Simulation summary

crystal, symmetry, system, method, remark, result, measured
Sc2Ni2Ge3, Cmcm, -, DFT-r2SCAN, -, ρ_calc 6.42 g/cm^3; formation energy ΔEcp relative to the most competing phases 16 meV per atom; cohesive energy (E_coh) 4.85 eV per atom; D(EF) 0.44 per eV per atom, -
Ca2Si5N8, Cc, -, DFT-HSE06, -, calculated minimum direct band gap 4.89 eV; ρ_calc 3.07 g/cm^3; formation energy ΔEcp relative to the most competing phases -44 meV per atom, -
GeO2, Pa-3, (201) surface plane, DFT-r2SCAN, -, surface energy γ 1.12 J m-2, -
ErAgW2O8, C2/m, -, DFT-HSE06, -, volume per atom 12.6 Å3/atom, volume 12.60 Å³/atom (diffraction)
zinc-blende AlAs, F-43m, -, "HSEsol, of the electrons alone, at long wavelengths", -, birefringence 0.000; refractive index 2.864, refractive index 3.2 (300 K)
AlB2-type CaGa2, -, -, DFT-r2SCAN, -, ρ_calc 4.35 g/cm^3; formation energy ΔEcp relative to the most competing phases 20 meV per atom; cohesive energy (E_coh) 3.17 eV per atom; D(EF) 0.45 per eV per atom, -
BiPtTe, P213, -, "Eliashberg theory (on r²SCAN's linear response, with PBEsol's spin-orbit correction)", -, "Sommerfeld coefficient γ (r2SCAN, SOC-corrected where applicable) 5.24 mJ/(mol K²); anisotropic Eliashberg Tc (r2SCAN, with any spin-orbit correction) 0.7 K; electron-phonon coupling strength from r²SCAN with any correction for spin-orbit interaction 0.49; Tc (iso. Eliashberg, r2SCAN, incl. any SOC correction) 0.6 K; intrinsic London penetration depth from r²SCAN, with any correction for spin-orbit coupling 67 nm; intrinsic coherence length ξ0 (r²SCAN, SOC-corrected where applicable) 745 nm", -
TiW7, P4/mmm, (112) surface, DFT-r2SCAN, -, work function Φ 4.81 eV, -
BiGaO3, Pcca, -, r²SCAN+rVV10, -, "max. principal κL (300 K, BTE, r2SCAN) 3.77 W/(m·K)", -
double perovskite Ba2MnMoO6, Fm-3m, -, "r²SCAN, with a core hole", -, mean O 1s BE (with core hole) 529.19 eV; site-to-site spread in O 1s binding energy (max − min) 0.00 eV, -
V3Ga2N, P4132, (110) surface, DFT-r2SCAN, -, surface energy γ 1.86 J m-2, -
PdIn2, Fm-3m, (211) surface, DFT-r2SCAN, -, work function Φ 4.02 eV, -
ordered Mg0.5Zn0.5O, R-3m, -, DFT-HSE06, -, volume per atom 9.5 Å3/atom, -
Y2MoO6, C2/c, -, "r²SCAN+U with the gap of HSE06, with independent particles", -, film k at 193 nm 0.67; thin-film refractive index (n) at λ = 193 nm 2.26, -
BaNiIn2, Cmcm, -, DFT-r2SCAN, -, ρ_calc 6.82 g/cm^3; formation energy ΔEcp relative to the most competing phases 93 meV per atom; cohesive energy (E_coh) 3.27 eV per atom; D(EF) 0.53 per eV per atom, -
SrMg3GeN4, I41/a, -, DFT-r2SCAN, -, "max. principal κL (300 K, BTE, r2SCAN) 3.78 W/(m·K)", -
Cd2Sn2AsP3, C2, -, DFT-r2SCAN, -, bulk modulus 62 GPa, -
Bi4Ta2O11, P-1, -, Boltzmann equation in r²SCAN, -, "fraction of the phonon thermal conductivity carried by interband tunneling at room temperature (r2SCAN BTE) 50.02 %; κL,max/κL,min at room temperature (r2SCAN, BTE) 1.61; lattice contribution to the thermal conductivity along the least conducting axis at room temperature, calculated by solving the BTE with the r²SCAN functional 1.20 W/(m·K); r2SCAN BTE mode-averaged phonon linewidth normalized by frequency at room temperature 6.02 %; average lattice thermal conductivity at room temperature (r2SCAN) 1.56 W/(m·K)", -
GaAlO2, R-3m, -, DFT-r2SCAN, -, modulus of rigidity (G) 133 GPa; E-modulus 320 GPa, -
chalcopyrite ZnSnP2, -, -, Boltzmann equation in the hybrid HSE06, -, "off-diagonal share of the lattice thermal conductivity at room temperature in an HSE06 BTE calculation 0.53 %; maximum-to-minimum directional phonon thermal conductivity ratio at room temperature from HSE06 1.05; κL along the lowest-κL direction (HSE06, 300 K) 37.24 W/(m·K); average frequency-normalised phonon broadening at room temperature at the HSE06 level 0.4 %; orientationally averaged κph at room temperature from the BTE with HSE06 force constants 37.83 W/(m·K)", "thermal conductivity 4.2 W/(m K) (polycrystal, 300 K, flash thermal diffusivity)"
ScHfN2, P63/mmc, -, DFT-r2SCAN, -, formation energy -2.05 eV per atom, -
MgAl2Te4, I-4, -, r²SCAN+rVV10, -, "κph,a (300 K, r2SCAN BTE) 4.62 W/(m·K); κL along b at room temperature (r2SCAN, phonon BTE) 4.62 W/(m·K); κph ∥ c (300 K, BTE, r2SCAN) 6.05 W/(m·K); cutoff MFP giving half of the total lattice thermal conductivity at room temperature by the BTE with the r2SCAN meta-GGA 72.9 nm; direction-averaged phonon thermal conductivity of the isotopically pure crystal at room temperature from the Boltzmann transport equation with r2SCAN 5.26 W/(m·K); four-phonon (4ph) share of scattering among the phonons responsible for heat transport at room temperature from the Peierls–Boltzmann equation in r2SCAN 8.8 %", -
Zr2Se2S, Fddd, -, "Meep, on r²SCAN+rVV10", -, wire-grid extinction ratio (ER) at λ = 365 nm 13.2 dB; wire-grid polarizer transmittance at 365 nm 73 %, -
L21 Rh2MnGe, -, -, "r²SCAN, with independent particles", -, film k at 193 nm 1.81; thin-film refractive index (n) at λ = 193 nm 1.77; thickness for OD 3 at 193 nm 59 nm, -
AgGa3As2Se2, C2, temperature: 300, Boltzmann equation in r²SCAN, -, "average lattice thermal conductivity at room temperature (r2SCAN) 4.54 W/(m·K); lattice contribution to the thermal conductivity along the least conducting axis at room temperature, calculated by solving the BTE with the r²SCAN functional 4.02 W/(m·K); κL,max/κL,min at room temperature (r2SCAN, BTE) 1.28; r2SCAN BTE mode-averaged phonon linewidth normalized by frequency at room temperature 1.50 %; fraction of the phonon thermal conductivity carried by interband tunneling at room temperature (r2SCAN BTE) 2.00 %", -
NaPtGaO4, Imma, -, DFT-HSE06, -, largest eigenvalue of the κl tensor at room temperature (HSE06 + BTE) 27.86 W/(m·K), -
ErV4Al8, I4/mmm, -, DFT-r2SCAN, -, modulus of rigidity (G) 71 GPa; E-modulus 172 GPa, -
SrZnMn(PO4)2, P-1, -, r²SCAN+U, -, ρ_calc 4.16 g/cm^3; formation energy ΔEcp relative to the most competing phases 14 meV per atom, -
LaAsTe, Pnma, (112) surface plane, r²SCAN+rVV10, -, surface energy γ 0.85 J m-2, -
LuCuGe, P-6m2, (0001) surface plane, DFT-r2SCAN, -, surface energy γ 1.57 J m-2, -
NdVO3, P21/m, -, r²SCAN+U, 4f moments left out, maximum local magnetic moment 1.49 μB; magnetic polarization J 0.00 T; energy by which FM order is favored over the best competing order -17 meV per magnetic atom, -
Hf3InO, Cmcm, -, DFT-r2SCAN, -, ρ_calc 12.49 g/cm^3; formation energy ΔEcp relative to the most competing phases 105 meV per atom; cohesive energy (E_coh) 6.04 eV per atom; D(EF) 0.43 per eV per atom, -